Comparing methods with experiment: lattice constant a

Ba3Bi2TeO9 (P-3c1). Calculations give 6.211 Å with r²SCAN, 6.188 Å with GGA-PBEsol, 6.138 Å with LDA, 6.197 Å with PBE0 and 6.195 Å with r2SCAN+D3. Measurements give 6.183 Å (diffraction).

La2CCl (R-3m). Calculations give 3.813 Å with GGA-PBEsol and 3.867 Å with r²SCAN. Measurements give 3.878 Å (diffraction).

GdCuAl3 (I4mm). Calculations give 4.131 Å with GGA-PBEsol. Measurements give 4.141 Å (single crystal, single-crystal X-ray diffraction).

C15 LaRh2 (Fd-3m). Calculations give 7.621 Å with PBE0, 7.569 Å with AM05, 7.619 Å with HSE, 7.651 Å with r²SCAN and 7.517 Å with LDA. In the lab it is 7.647 Å (diffraction), 7.64 Å (C15 Cu2Mg type) and 7.646 Å (C15, X-ray diffraction).

PbZrO3 (Pm-3m). Calculations give 4.108 Å with LDA. Measurements give 4.15 Å (cubic, 573 K) and 4.16 Å (cubic perovskite, paraelectric, 523 K).

CaIn2P2 (P63/mmc). Calculations give 4.015 Å with GGA-PBEsol. Experiment gives 4.022 Å (single crystal, 90 K, single-crystal X-ray diffraction).

Pr3Tl (Pm-3m). Calculations give 4.721 Å with GGA-PBEsol. Experiment gives 4.926 Å (diffraction).

LiAsF6 (R-3). Calculations give 5.021 Å with GGA-PBEsol, 4.883 Å with r²SCAN and 5.167 Å with GGA-PBE. Experiment gives 5.016 Å (powder XRD).

Li5Tl2 (R-3m). Calculations give 4.666 Å with r²SCAN. In the lab it is 4.716 Å (diffraction).

rhombohedral perovskite CsGeBr3. Calculations give 8.02 Å with PBE0, 8.017 Å with HSE, 7.94 Å with r²SCAN, 7.613 Å with LDA and 7.739 Å with GGA-PBEsol. Experiment gives 7.899 Å (powder X-ray diffraction).

scheelite SmVO4. Calculations give 5.08 Å with GGA-PBEsol. Experiment gives 5.109 Å (powder, X-ray diffraction).

Cr3Si-type Mo3Al. Calculations give 4.969 Å with B3LYP, 4.888 Å with LDA, 4.91 Å with HSE, 4.915 Å with PBE+D3 and 4.968 Å with GGA-PBE. Experiment gives 4.95 Å (A15) and 4.96 Å (cP8).

V4GeSe8 (F-43m). Calculations give 10.38 Å with r²SCAN. Experiment gives 10.139 Å (cubic) and 10.159 Å (300 K, X-ray powder diffraction).

moncheite (PtTe2). Calculations give 4.086 Å with GGA-PBE, 4.046 Å with r²SCAN, 4.044 Å with GGA-PBEsol, 4.012 Å with LDA and 4.045 Å with r2SCAN+rVV10. Experiment gives 4.018 Å (CdI2 type), 4.01 Å (CdI2 type (C6)), 4.023 Å (CdI2 type, single crystal) and 4.02 Å (CdI2 type (C6)).

cubic K2TeBr6. Calculations give 10.76 Å with r²SCAN, 10.87 Å with HSE and 10.96 Å with GGA-PBE. In the lab it is 10.746 Å (diffraction).

Nb5Pd4As4 (I4/m). Calculations give 10.55 Å with r²SCAN. In the lab it is 10.446 Å (diffraction).